Calculations on Si substituting for P (site 2 of 4) in Ca2SnP2Cl2 (Pm) (12.5% Si) with DFT-LDA (remark: doubtful) yield a net spin moment of the cell of 0.333 μB and a largest spin moment on one atom of 0.201 μB.
Calculations on a Ge dopant on a P site (GeP) (site 2 of 2) in Mg3P2 (Ia-3) (1 in every 16 substituted) with GGA-PBE yield a lattice constant a of 12.10 Å, a mean distance from the doped site to its 6 nearest neighbours of 2.683 Å and a change in volume per atom of 1.040 %.
With GGA-PBE, we obtain for an Al dopant on a Sn site (AlSn) in SnSi3Ge4 (R3m) (1 in every 4 substituted) a substitution energy of -0.43 eV.
With GGA-PBE, we obtain for GeBi2Te4 (R-3m) a theoretical band gap of 0.54 eV. As measured, it has a band gap of 0.23 eV.
Calculations on rhombohedral GeSe with HSE06@PBE yield a theoretical smallest direct gap of 0.379 eV. Measurements on GeSe (orthorhombic layered, Pnma) find a smallest direct gap of 1.21 eV (300 K, photoreflectance).
With rev-vdW-DF2, we obtain for a sheet of GeSb2Se4 a theoretical gap between filled and empty levels of 0.047 eV.
With GGA-PBE, we obtain for θ-Al2O3 (C2/m) an energy of formation of -2.97 eV per atom. In experiments on Al2O3 (α, R-3c), the formation enthalpy is -1675 kJ/mol (298 K).
With GGA-PBEsol, we obtain for neutral Si on the Co site (SiCo) in CoNiSi4 (P4/mmm) (24-atom host supercell) a mean outward shift of the defect site's first shell of neighbours of 0.115 Å and a largest shift of a host atom of 0.115 Å.
Calculations on a neutral Pt vacancy in L11 PtCu (R-3m) (32-atom cell) with PW91 yield a density of states within about 0.4 eV of the Fermi level of 0.533 states/eV per atom.
With GGA-PBE, we obtain for a neutral H vacancy (VH) in δ-TiH2 (Fm-3m) (48-atom host supercell) a density of states within about 0.4 eV of the Fermi level of 0.463 states/eV per atom.
Calculations on the (001) surface of Al (Fm-3m) (10.0 Å film) with r2SCAN+D3(BJ) (remark: doubtful) yield a work function of 4.36 eV. Experiment gives it a work function of 4.41 eV (fcc, (001) face).
With revTPSS, we obtain for the (0001) facet of alpha-Rh2O3 (thickness t = 7.0 Å) an electron affinity of 4.39 eV.